Computed values

Calculations on GeCl₂F (I4/mmm) with PET-MAD-S 1.6 (machine-learned potential) yield a volume of 24.4 A^3/atom.
Calculations on YZn2Tl (Cmcm) with PBEsol yield a volume of 20.0 A^3/atom.
With PBEsol, we obtain for orthorhombic perovskite yttrium orthoscandate (+1.5% strain applied along the [100] axis) a volume of 12.2 A^3/atom.
With MACE-MPA-0 (machine-learned potential), we obtain for NaLaZr₂O₆ (P4/mmm) a volume of 14.4 A^3/atom.
Calculations on Ge2Sn7C3 (Cm) with r²SCAN yield a volume of 22.3 A^3/atom.
With PET-MAD-S 1.6 (machine-learned potential), we obtain for ZnGa2SnO6 (R3) (+2% uniaxial strain along [11-20]) a volume of 10.5 A^3/atom.
With rVV10, we obtain for C₆H₁₈SSi₂ (C2/c) (pressure: 6 GPa) a volume of 7.5 A^3/atom. In the lab, C6H18SSi2 (C2/c) at ambient pressure shows a volume of 10.43 Å³/atom (100 K, diffraction).
With PBEsol, we obtain for Ta2Ag9Ni (I4/mmm) (I4/mmm order with 56% unlike pairs) a volume of 16.4 A^3/atom.
Calculations on LaIr₂GeSi (I4mm) with LAK yield a volume of 18.6 A^3/atom.
With PBEsol, we obtain for Ta3In2S6 (R32) a volume of 20.6 A^3/atom.
With PBEsol, we obtain for CrPd₈ (I4/mmm) (↑↓↑↓ spin stacking of (001) planes) a volume of 14.3 A^3/atom.
Calculations on Sc₄Po₃Te (Pm3̄m) with PBEsol yield a volume of 26.3 A^3/atom.